CoNiSi4 (No. 12) | GGA-PBEsol | atomic volume: 12.6 A^3/atom
ordered CsSnCl1.5I1.5 (No. 47) | PBE+D3(BJ) (remark: doubtful: it includes the strain energy of another functional's geometry) | ΔH_f: -1.38 eV per atom
CrReO6 (No. 99) | GGA-PBEsol | N(E) within ~0.2 eV of E_F: 0.267 states/eV per atom
Ga3P2As (No. 44), +1.2% uniaxial strain along [001] | GGA-PBEsol | computed bandgap energy: 0.84 eV
Cd2STe (Cm) | GGA-PBE | atomic volume: 31.0 A^3/atom
TaNbC (P-3m1), -1.5% biaxial strain in the (11-20) plane | LDA | atomic volume: 13.2 A^3/atom
cubic potassium tantalate | GGA-PBE | density ρ: 6.822 g/cm³ | average distance from each atom to its closest neighbor: 2.180 Å | unit cell dimension a: 4.026 Å | average K-site bond length (8 nearest neighbors): 2.847 Å; vs experimental value: density = 7.012 g/cm³ (cubic perovskite), a = 3.989 Å (perovskite)
MgZnSnSe4 (No. 40) | GGA-PBEsol | electron effective mass m*: 0.15 m_0
TiSiO4 (Cmmm), +2% biaxial strain in the (001) plane | rigid-ion Morse (force field) | frequency of the lowest Γ-point optical mode (negative values denote imaginary frequencies): 115.5 cm⁻¹
NaLaZr2O6 (I-42m) | SevenNet-0 (machine-learned potential) | frequency of the lowest Γ-point optical mode (negative values denote imaginary frequencies): -131.7 cm⁻¹
Zr2HfGeO8 (No. 8) | r²SCAN | electron effective mass m*: 0.99 m_0
ordered Ga0.6Al0.4P0.8As0.2 (No. 8) | GGA-PBEsol | hole conductivity effective mass (directional harmonic mean): 0.262 m_0
ordered InSb0.75P0.25 (No. 215) | LDA | frequency of the lowest Γ-point optical mode (negative values denote imaginary frequencies): 42.08 cm⁻¹
ordered Mg0.5Cd0.5PbO2 (No. 6) | WC | atomic volume: 18.0 A^3/atom
SrHfSb6 (No. 8) | LAK | N(E) within ~0.2 eV of E_F: 0.436 states/eV per atom
B2 NiMn (Pm-3m), on the lattice of NiGa | GGA-PBE | B_0: 147 GPa
tetragonal WSi2 (I4/mmm), +2% uniaxial strain along [001] | PET-OMat-S (machine-learned potential) | frequency of the lowest Γ-point optical mode (negative values denote imaginary frequencies): 254.0 cm⁻¹
HfVO4 (No. 65), +0.75% uniaxial strain along [001] | GGA-PBE | N(E) within ~0.2 eV of E_F: 0.466 states/eV per atom | spin polarization ratio near the Fermi energy: 100 % | maximum atom-resolved spin moment: 1.024 μ_B | strain energy E_s: 0.522 meV atom⁻¹ | stress along the uniaxial loading direction (positive for tension): 2.121 GPa
calcium selenogallate (No. 82) | PW91 | frequency of the lowest Γ-point optical mode (negative values denote imaginary frequencies): 71.32 cm⁻¹
MnFe4 (I4/mmm) | MEAM (force field) (remark: doubtful: it relaxed to a cell whose proportions differ from the given one's by over 8%; without LO-TO splitting) | highest optical phonon frequency at Γ: 229 cm⁻¹
Mo3TlTe3 (P63/m), +1.5% uniaxial strain along [11-20] | GGA-PBEsol | lattice constant c: 4.555 Å | density ρ: 8.276 g/cm³ | average distance from each atom to its closest neighbor: 2.832 Å | min. Mo–1NN distance: 2.639 Å | longest Mo–X distance (X = first-shell neighbor): 2.847 Å | avg. transverse strain ε_T: -0.345 %; vs experimental value: unstrained Mo3TlTe3 (P63/m): a = 9.428, c = 4.583 Å
ordered In0.5Ga0.5P (No. 156), -1.6% biaxial strain in the (0001) plane | PET-OMat-S (machine-learned potential) | atomic volume: 23.1 A^3/atom
Fe3Ge (No. 221) | GGA-PBE | atomic volume: 12.2 A^3/atom; vs experimental value: Fe3Ge (P63/mmc): volume = 12.21 Å³/atom (diffraction)
Mo2Ru2CP3 (No. 156), +2.25% biaxial strain in the (0001) plane, other dimensions held | r²SCAN | average distance from each atom to its closest neighbor: 2.351 Å | min. Ru–1NN distance: 2.316 Å | longest Ru–X distance (X = first-shell neighbor): 2.395 Å
rock-salt hafnium nitride (No. 225), -2.4% biaxial strain in the (001) plane | PET-OMat-S (machine-learned potential) | frequency of the lowest Γ-point optical mode (negative values denote imaginary frequencies): 450.0 cm⁻¹
Ni4TiSiO8 (F-43m), on the lattice of Ni4TiGeO8 | mBJ | maximum atom-resolved spin moment: 1.772 μ_B
Al2TeO6 (No. 113) | MACE-MPA-0+D3(BJ) (machine-learned potential) | ΔH_f: -2.23 eV per atom
α-copper indium diselenide | MACE-MPA-0 (machine-learned potential) | atomic volume: 25.4 A^3/atom; vs experimental value: volume = 24.29 Å³/atom (diffraction)
ordered Sn0.25Si0.25Ge0.5 (No. 6), +2% uniaxial strain along [001], other dimensions held | GGA-PBEsol | strain energy E_s: 3.667 meV atom⁻¹ | stress along the uniaxial loading direction (positive for tension): 2.453 GPa
ordered In0.25Ga0.75Se0.75S0.25 (No. 156) | SevenNet-l3i5+D3(BJ) (machine-learned potential) (remark: without LO-TO splitting) | highest optical phonon frequency at Γ: 289 cm⁻¹
Cu2InAlO4 (P2/m) | GGA-PBE | frequency of the lowest Γ-point optical mode (negative values denote imaginary frequencies): 58.14 cm⁻¹
InBiSb4Se6Te3, 2D sheet, +2.4% biaxial strain in its plane | GGA-PBEsol (remark: doubtful) | conduction band minimum below the vacuum level: 4.91 eV